[PBEsol] ThRhP [F-43m] (remark: doubtful): ε(0) = 27.0
[PET-OMat-S (machine-learned potential)] Zr2CoNiSi2 [C2/m] (remark: without LO-TO splitting): top zone-centre optical mode = 378 1/cm
[MACE-MPA-0 (machine-learned potential)] LaSb2O4Cl [P4/mmm]: lowest optical-branch frequency at the BZ center (negative for an imaginary mode) = -37.29 1/cm
[r2SCAN] IrCoNi4Al6 [I4mm]: near-Fermi-level density of states (DOS, window half-width ≈ 0.4 eV) = 0.472 states/eV per atom, VRH shear modulus G = 86.67 GPa, Young's modulus E in the Hill approximation = 225.7 GPa, elastic stiffness coefficient c11 = 338.0 GPa, elastic stiffness coefficient c12 = 72.89 GPa, elastic stiffness coefficient c13 = 158.9 GPa
[HSE06] tetragonal AlHf₂NbO₈ [I4̄m2, No. 119], -0.8% biaxial strain parallel to (001): onset of the high-absorption region (α ≥ 10/μm) = 5.656 eV, optical reflectance for 589 nm light = 11.00 %, refractive index at 589 nm = 1.992, optical extinction coefficient at a wavelength of 589 nm = 0.000, refractive index at 193 nm = 2.494, optical extinction coefficient at a wavelength of 193 nm = 0.383
[r2SCAN] monoclinic Mn₂O₇V₂ [C2/c, No. 15]: calculated E_g = 0.79 eV [measured: Mn2O7V2 (beta, monoclinic thortveitite-like, C2/m): band gap = 1.75 eV (powder, UV-vis diffuse reflectance)]
[PET-OMat-S (machine-learned potential)] tetragonal CCuMnSc₂ [P4/mmm, No. 123] (remark: not the ground state): lowest optical-branch frequency at the BZ center (negative for an imaginary mode) = 89.33 1/cm
[LDA] trigonal MoPtS₆Sn [P3m1, No. 156]: near-Fermi-level density of states (DOS, window half-width ≈ 0.2 eV) = 0.188 states/eV per atom